Within PET-MAD-S 1.6 (machine-learned potential), Y$_3$Ru$_2$In (P4/mmm) is found to have a bulk modulus B$_0$ of 86 GPa.
Within r2SCAN meta-GGA, HfTi$_4$MoSi$_4$ (P4/m) (ε_[110] = +2.4%, uniaxial) is found to have a N(E) within ~0.2 eV of E$_F$ of 0.432 states/eV per atom, a strain energy per atom of 6.820 meV atom⁻¹ and a σ$_{uniaxial}$ (tensile > 0) of 6.130 GPa.
aluminum selenide (Pna2$_1$) (P = 6 GPa) was studied in r2SCAN meta-GGA, where its longest Se bond length in the first coordination shell equals 2.761 Å and its dilatation ΔV/V equals -8.742 %.
Within PBE+U, Ba$_2$FeGaO$_5$ (Ima2) is found to have a net magnetization of 0.0 μB/atom.
Within BEEF-vdW, IrCo$_4$Ni$_2$ (R3m) is found to have a net magnetization of 1.2 μB/atom.
Rh7Co (I4/mmm) was studied in HSE06 hybrid DFT, where its N(E) within ~0.4 eV of E$_F$ equals 0.742 states/eV per atom and its maximum local spin moment equals 2.484 Bohr magnetons.
Measurements on FeSi (cubic B20, P213) at ambient pressure find a highest zone-centre phonon of 436 cm⁻¹ (Raman scattering). naquite (iron monosilicide) (P = 4 GPa) was studied in DFT-LDA (remark: without LO-TO splitting), where its top zone-centre optical mode equals 506 cm-1.
VH$_4$ (C2/c) (using the SnH$_4$ cell parameters) was studied in SCAN+rVV10, where its N(E) within ~0.2 eV of E$_F$ equals 0.947 states/eV per atom, its spin polarisation in the vicinity of the Fermi level equals 100 % and its maximum local spin moment equals 1.080 Bohr magnetons.